Calculated properties

Calculations on the (110) surface of MnPdGa2 (P4/mmm) (7.9 Å film) with PET-OMat-S (machine-learned potential) yield a surface energy of 1.07 J/m2.
Calculations on K2MnCl4Br2 (I4/mmm) with evGW0@r2SCAN yield a calculated widest gap near the Fermi level of 3.129 eV and a calculated gap between filled and empty levels of 3.129 eV.
With r²SCAN, we obtain for an In dopant on a Zr site (6-fold site) in hexagonal ZrO (1 in 18) a lattice constant a of 5.306 Å, a lattice constant c of 3.219 Å, a mean distance from the doped site to its 6 nearest neighbours of 2.461 Å and a change in volume per atom of 1.640 %.
Calculations on an Au dopant on a Pt site in pyrite-type PtN2 (1 in 8) with r²SCAN yield a lattice constant a of 4.860 Å.
With HSE12, we obtain for orthorhombic Cs4H3Br (Pmmm, orthorhombic) a calculated widest gap near the Fermi level of 3.836 eV and a calculated gap between filled and empty levels of 3.836 eV.
Calculations on PbBrI (P-62m) with PBEsol yield an elastic constant C33 of 47.15 GPa, an elastic constant C44 of 22.41 GPa and a Poisson's ratio (Hill average) of 0.410.
With r²SCAN, we obtain for the (010) surface of orthorhombic YNbIr2Sb2 (yttrium niobium iridium antimonide) (Pmn21, orthorhombic) (9.0 Å film) an ionization energy of 3.44 eV.
Calculations on HfMnO4 (P2/c) with HSE06 (remark: not the ground state) yield a net magnetic moment of 0.50 μB/atom.
Calculations on a (0001) thin film of CrCo3 intermetallic (about 8 Å thick, with Ir for the outermost Co) with LDA yield a net magnetic moment of 0.00 μB/atom.
Calculations on the (11-20) surface of trigonal Cs2KI3 (cesium potassium iodide) (P-3m1, trigonal) (10.5 Å film) with r²SCAN yield an electron affinity of 1.28 eV.
Calculations on Bi substituting for Ta in Ta2WVS8 (P-6m2) (1 in 6) with HISS (remark: doubtful) yield a net spin moment of the cell of 6.979 μB.
Calculations on hexagonal Ni2Mo3O8 (nickel molybdenum oxide) (P63mc, hexagonal) with PBEsol+DMFT (remark: doubtful: a label or description may not fit the structure that was computed) yield a largest lasting moment of a d shell in the paramagnet of 1.872 μB and a largest instantaneous moment of a d shell of 1.921 μB.
Calculations on the (111) surface of cubic Mg2Sc6O (magnesium scandium oxide) (Fm-3m, cubic) (15.6 Å film) with r²SCAN yield a mean distance to the nearest neighbour of 2.437 Å, a distance between the film's outermost nuclei of 13.13 Å and a shortest distance between two atoms of 2.185 Å.
Calculations on the (100) surface of tetragonal BaCuSF (P4/nmm, tetragonal) (16.1 Å film) with MS0 yield an electron affinity of 1.44 eV.
With PET-OMAD-S (machine-learned potential), we obtain for CaLaSe2 (I41/amd) a volume of 26.3 Å³/atom.
Calculations on the (100) surface of orthorhombic TiCo2Al intermetallic (Imm2, orthorhombic) (4.6 Å film) with PBEsol yield a net magnetic moment of 0.28 μB/atom.
With PET-OMat-S (machine-learned potential), we obtain for the (11-20) surface of YCuP (P-6m2) (7.8 Å film) a surface energy of 1.43 J/m2.
With HSE06, we obtain for a Rb dopant on a K site (site 2 of 2) in tetragonal K2NaNbO4 (potassium sodium niobium oxide) (I-4, tetragonal) (1 in 10) (remark: doubtful: it includes the strain energy of another functional's geometry) a substitution energy of 0.07 eV.
Calculations on Mo substituting for W in Ti2WC2 (R3m) (14.3% Mo) with HSE06 yield a density of states within about 0.4 eV of the Fermi level of 0.186 states/eV per atom.
With r²SCAN, we obtain for K2Mg3SiP4 (C2) a calculated widest gap near the Fermi level of 1.620 eV and a calculated gap between filled and empty levels of 1.620 eV.
With PBEsol+DMFT, we obtain for a neutral vacant Y site in rhombohedral Y2Fe3Al intermetallic (R-3m, rhombohedral) (24-atom cell) a largest lasting moment of a d shell in the paramagnet of 1.887 μB and a largest instantaneous moment of a d shell of 2.407 μB.
Calculations on orthorhombic TaNbRu4Co2 intermetallic (Pmm2, orthorhombic) with r²SCAN yield a lattice constant a of 3.791 Å, a lattice constant b of 3.813 Å and a lattice constant c of 7.543 Å.
Calculations on tetragonal CaNi2In2 intermetallic (I4/mmm, tetragonal) with v2-sregTM yield a density of states within about 0.2 eV of the Fermi level of 0.638 states/eV per atom.
With HISS+SOC, we obtain for the (100) surface of monoclinic Cs2SrSn2S4 (cesium strontium tin sulfide) (C2/m, monoclinic) (7.9 Å film) an electron affinity of 2.74 eV.
Calculations on neutral antisite Te on the Cd sublattice (next to 1 Se and 3 Te) in rhombohedral Mg2Cd2Se3Te (R3m, rhombohedral) (32-atom cell, from the pure elements) with r²SCAN yield a formation energy of 2.62 eV.
With HSE06, we obtain for Co substituting for Ni in YNiSi (I41md) (1 in 10) a substitution energy of 1.18 eV.
Calculations on a Se dopant on a S site (site 1 of 3) in tetragonal In2S3 (1 in 24) with HSE06 yield a calculated widest gap near the Fermi level of 1.772 eV and a calculated gap between filled and empty levels of 1.772 eV. In the lab, undoped In2S3 (I41/amd) shows a band gap of 2.12 eV (powder, optical characterisation).
Calculations on the (100) surface of tetragonal W2RuNi intermetallic (I4/mmm, tetragonal) (7.6 Å film) with r²SCAN yield a surface energy of 3.37 J/m2.
With AM05, we obtain for neutral antisite Sc on the Ti sublattice in cubic ScTiMn4 intermetallic (F-43m, cubic) (24-atom cell) a density of states within about 0.4 eV of the Fermi level of 1.280 states/eV per atom, a spin polarisation near the Fermi level of 21.74 %, a net spin moment of the cell of 6.523 μB and a largest spin moment on one atom of 0.497 μB.
With r2SCAN+rVV10, we obtain for the (0001) surface of rhombohedral Ni3Au2In2 intermetallic (R-3m, rhombohedral) (6.7 Å film) a surface energy of 1.52 J/m2.
Calculations on a Sb dopant on a Ti site in B27 TiSi (1 in 16) with AM05 yield a density of states within about 0.4 eV of the Fermi level of 0.488 states/eV per atom.
Calculations on the (11-20) surface of rhombohedral Sc4Au2AgGa intermetallic (R-3m, rhombohedral) (11.9 Å film) with PBEsol yield a density of states within about 0.2 eV of the Fermi level of 0.887 states/eV per atom.